{"formula": "SnMoS2Se2", "sg": "P3m1", "case": "+0.8% (0001) biaxial strain", "xc": "PBE+D3(BJ)", "volume [Å³ per atom]": 20.9}
{"formula": "Nb3AlC2", "sg": "P63/mmc", "xc": "MACE-MPA-0 (machine-learned potential)", "volume [Å³ per atom]": 13.7}
{"formula": "PbSb4Te7", "sg": "P-3m1", "xc": "PBE+D3(BJ)", "volume [Å³ per atom]": 31.8}
{"formula": "Li3Mg3Ag2", "sg": "Amm2", "case": "+2% (001) biaxial strain", "xc": "PET-OMat-S (machine-learned potential)", "volume [Å³ per atom]": 19.0}
{"formula": "Ce2TiO6", "sg": "P-3m1", "xc": "CHGNet 0.3.0+D3(BJ) (machine-learned potential)", "volume [Å³ per atom]": 12.0}
{"formula": "wurtzite AlP", "xc": "rSCAN", "volume [Å³ per atom]": 20.5}
{"formula": "MnFeAs2O6", "sg": "Cm", "case": "+1% (001) biaxial strain", "xc": "GGA-PBE", "volume [Å³ per atom]": 13.4}
{"formula": "VWGe2Si2", "sg": "P4/mmm", "case": "+2% (001) biaxial strain", "xc": "GGA-PBEsol", "volume [Å³ per atom]": 14.2}
{"formula": "Sc2YN3", "sg": "P-3m1", "case": "-1% (0001) biaxial strain", "xc": "GGA-PBEsol", "volume [Å³ per atom]": 12.0}
{"formula": "CdS", "sg": "P3221", "xc": "rev-vdW-DF2", "remark": "doubtful", "volume [Å³ per atom]": 21.1, "experimental value": "CdS (F-43m): volume 24.81 Å³/atom (diffraction)"}
{"formula": "Zr4Cr2C3N3", "sg": "P4mm", "case": "without spin polarization", "xc": "GGA-PBE", "volume [Å³ per atom]": 11.4}
{"formula": "LuScTa2O8", "sg": "P2", "xc": "MACE-MPA-0 (machine-learned potential)", "volume [Å³ per atom]": 12.3}
{"formula": "ScInO3", "sg": "R32", "case": "-1% (0001) biaxial strain", "xc": "r²SCAN", "volume [Å³ per atom]": 12.2}
{"formula": "ordered Sc0.5Al0.25Ga0.25N", "sg": "P-1", "case": "P-1 ordered phase, 80% dissimilar pairs", "xc": "AM05", "volume [Å³ per atom]": 10.2}
{"formula": "CuSe", "sg": "P42/mmc", "xc": "GGA-PBE", "volume [Å³ per atom]": 21.6, "experimental value": "CuSe (P63/mmc): volume 19.31 Å³/atom (diffraction)"}
{"formula": "LuAl3C3", "sg": "P63/mmc", "xc": "r²SCAN", "volume [Å³ per atom]": 12.1}
{"formula": "CdI2-type MgBr2", "sg": "P-3m1", "case": "-0.5% (0001) biaxial strain", "xc": "PET-OMat-S+D3(BJ) (machine-learned potential)", "volume [Å³ per atom]": 26.1}
{"formula": "ordered Mg0.5Zn0.5O", "sg": "R-3m", "case": "uniaxial strain ε = +1.5% along [0001]", "xc": "MACE-MPA-0 (machine-learned potential)", "volume [Å³ per atom]": 10.0}
{"formula": "InGaAs2", "sg": "Cm", "case": "Cm order with 56% unlike pairs", "xc": "GGA-PBEsol", "volume [Å³ per atom]": 25.4}
{"formula": "body-centered cubic Pd", "xc": "MEAM (force field)", "volume [Å³ per atom]": 14.1, "experimental value": "Pd (Fm-3m): volume 14.71 Å³/atom (diffraction)"}
{"formula": "GeSiCSn", "sg": "Cm", "case": "at p = 10 GPa", "xc": "AM05", "volume [Å³ per atom]": 16.1}
{"formula": "W3TaS2Se6", "sg": "P3m1", "xc": "PBE+D3(BJ)", "volume [Å³ per atom]": 19.5}
{"formula": "Co3N", "sg": "P6322", "xc": "GGA-PBE", "volume [Å³ per atom]": 9.7}
{"formula": "PdFeCo3Ni3", "sg": "P4mm", "xc": "GGA-PBEsol", "volume [Å³ per atom]": 11.1}
{"formula": "InScN2", "sg": "Cm", "xc": "GGA-PBEsol", "volume [Å³ per atom]": 14.7}
{"formula": "PtNi5", "sg": "Cmmm", "case": "+2% uniaxial strain along [001]", "xc": "MEAM (force field)", "volume [Å³ per atom]": 11.7}
{"formula": "rutile TiO2", "sg": "P42/mnm", "case": "uniaxial strain ε = -1% along [100]", "xc": "GGA-PBEsol", "volume [Å³ per atom]": 10.3, "experimental value": "unstrained TiO2 (P42/mnm): volume 10.39 Å³/atom (300 K, diffraction)"}
{"formula": "Zr2Al", "sg": "I4/mcm", "case": "-1% (001) biaxial strain", "xc": "GGA-PBEsol", "volume [Å³ per atom]": 20.2}
{"formula": "K6ZnSe4", "sg": "P63mc", "case": "at p = 1 GPa", "xc": "GGA-PBE", "volume [Å³ per atom]": 31.8}
{"formula": "NaCl-type RbBr", "case": "+3% (110) biaxial strain", "xc": "GGA-PBEsol", "volume [Å³ per atom]": 40.9, "experimental value": "unstrained RbBr (Fm-3m): volume 40.65 Å³/atom (diffraction)"}
{"formula": "Ru11Ni", "sg": "P-6m2", "xc": "GGA-PBE", "volume [Å³ per atom]": 13.6}
{"formula": "BaAl2SnO6", "sg": "P4/mmm", "xc": "GGA-PBEsol", "volume [Å³ per atom]": 10.7}